Calculated properties

compound; symmetry; case; theory; remark; result; measured
chalcopyrite CuAlTe2; -; -; optB86b-vdW; -; "calculated widest gap in the density of states around E_F 1.158 eV; calculated occupied-unoccupied gap 1.158 eV"; band gap 2.06 eV
GaAl2P2Sb; No. 44; neutral Sb_Ga, 30-atom cell; HSE06; -; "calculated widest gap in the density of states around E_F 0.681 eV; calculated occupied-unoccupied gap 0.681 eV"; -
SnPt2S4Se2; No. 156; neutral V_S (site 2 of 4), 36-atom cell; r²SCANh; -; "calculated widest gap in the density of states around E_F 0.603 eV; calculated occupied-unoccupied gap 0.603 eV"; -
Bi3Te2S; P-3m1; -; revM11; doubtful; "calculated widest gap in the density of states around E_F 2.762 eV; calculated occupied-unoccupied gap 2.762 eV"; -
CsHg2GaTe4; No. 23; P_Te, 1 in 16; HSE06; -; "calculated widest gap in the density of states around E_F 1.465 eV; calculated occupied-unoccupied gap 1.465 eV; total spin moment m_s of the cell 1 μB; largest local spin magnetic moment μ_spin 0.360 μB"; -
ordered Hf0.5Ti0.5GeO4; No. 8; neutral Ge_i, 36-atom cell; DD-PBE0; -; "calculated widest gap in the density of states around E_F 2.790 eV; calculated occupied-unoccupied gap 2.790 eV; total spin moment m_s of the cell 2 μB; largest local spin magnetic moment μ_spin 0.724 μB"; -
MgPb3Sn2Te6; P-1; Sb substituting for Te (next to 3 Pb and 3 Sn), 1 in 18; GAM; -; "calculated widest gap in the density of states around E_F 0.441 eV; calculated occupied-unoccupied gap 0.000 eV"; -
Ag2CdSiS4; Pmn21; Se substituting for S (site 1 of 3), 1 in 16; TPSSh; -; "calculated widest gap in the density of states around E_F 1.866 eV; calculated occupied-unoccupied gap 1.866 eV"; undoped Ag2CdSiS4 (Pmn21): band gap 2.56 eV (powder, diffuse reflectance)
MgPb3S4; No. 166; neutral V_S (next to 6 Pb), 32-atom cell; LDA; -; "calculated widest gap in the density of states around E_F 0.295 eV; calculated occupied-unoccupied gap 0.295 eV"; -
Cd2OS; No. 36; neutral V_O, 32-atom cell; SCAN+rVV10; -; "calculated widest gap in the density of states around E_F 1.206 eV; calculated occupied-unoccupied gap 1.206 eV"; -
Ge7Si5; No. 6; -; r2SCAN; -; "calculated widest gap in the density of states around E_F 0.717 eV; calculated occupied-unoccupied gap 0.717 eV"; -
Ga2AlPAs2; No. 156; neutral V_Al (next to 1 As and 3 P), 48-atom cell; M08-HX; doubtful: the moment doesn't fit the electron count, so bands are partly filled on this k-mesh; "calculated widest gap in the density of states around E_F 1.052 eV; calculated occupied-unoccupied gap 0.000 eV; total spin moment m_s of the cell 1.5 μB; largest local spin magnetic moment μ_spin 0.272 μB"; -